MACE-MPA-0 (machine-learned potential) predicts that NiSi (Fm-3m) has a formation energy from the elements of 0.00 eV atom⁻¹. Experiment gives NiSi (Pnma) a formation enthalpy of -86.3 kJ/mol. PBE predicts that Ti3Si3C5 (Cm) (remark: doubtful: it includes the strain energy of another functional's geometry) has a formation energy from the elements of -0.05 eV atom⁻¹. PBEsol predicts that Ga3AlCdMgO8 (R3m) has a formation energy from the elements of -2.18 eV atom⁻¹. PBEsol+D3(BJ) predicts that Sn2CdMgO6 (R3) (remark: doubtful: it includes the strain energy of another functional's geometry) has a formation energy from the elements of -1.90 eV atom⁻¹. PBEsol predicts that In3GaSb4 (R3m) has a formation energy from the elements of -0.07 eV atom⁻¹. PET-OMat-S (machine-learned potential) gives Cs6PAs (P-6m2) a formation energy from the elements of -0.21 eV atom⁻¹. PBE gives MoW2N3 (P-6m2) (remark: doubtful: it includes the strain energy of another functional's geometry) a formation energy from the elements of -0.18 eV atom⁻¹. PBE gives Rh4PdNiS8 (F-43m) a formation energy from the elements of -0.45 eV atom⁻¹. PET-OMAD-S (machine-learned potential) predicts that Zn3BeS4 (P3m1) has a formation energy from the elements of -0.86 eV atom⁻¹. WC predicts that AlGa3TlP5 (R3m) (remark: doubtful: it includes the strain energy of another functional's geometry) has a formation energy from the elements of -0.28 eV atom⁻¹. PBEsol predicts that FeCo (R-3m) has a formation energy from the elements of 0.08 eV atom⁻¹. PBEsol predicts that LaNi2BiSi (I4mm) has a formation energy from the elements of -0.60 eV atom⁻¹. rev-vdW-DF2 predicts that ZrNbN2 (P4/mmm) has a formation energy from the elements of -1.62 eV atom⁻¹. PBE+D2 gives SnCu2MgTe4 (I-4) (remark: doubtful: it includes the strain energy of another functional's geometry) a formation energy from the elements of -0.22 eV atom⁻¹. PBE predicts that PbSi5 (P-1) (remark: doubtful: it includes the strain energy of another functional's geometry) has a formation energy from the elements of 0.23 eV atom⁻¹. PBEsol predicts that AlKTe2 (P3m1) has a formation energy from the elements of -0.44 eV atom⁻¹. PBE+D3(BJ) gives SbB2N3 (Cmc21) (remark: doubtful: it includes the strain energy of another functional's geometry) a formation energy from the elements of -0.44 eV atom⁻¹. rev-vdW-DF2 gives ScCuH2F2 (R3m) a formation energy from the elements of -1.47 eV atom⁻¹. PBE predicts that ZrHfSiGeO8 (Cm) has a formation energy from the elements of -2.68 eV atom⁻¹. PBE gives argutite (GeO2) a formation energy from the elements of -1.47 eV atom⁻¹. Measurements on it find a formation enthalpy of -580.1 kJ/mol (298.15 K). PET-OMat-S (machine-learned potential) gives WCrP2I2 (P-6m2) (remark: doubtful: it includes the strain energy of another functional's geometry) a formation energy from the elements of 0.39 eV atom⁻¹. LDA gives LiCNS (P63mc) a formation energy from the elements of -0.37 eV atom⁻¹. PBE gives BaSrHfSnO6 (Pmmm) a formation energy from the elements of -2.77 eV atom⁻¹. LDA gives Ge2InSbTe5 (P-3m1) (P-3m1-ordered, unlike-pair fraction 0%) a formation energy from the elements of -0.14 eV atom⁻¹.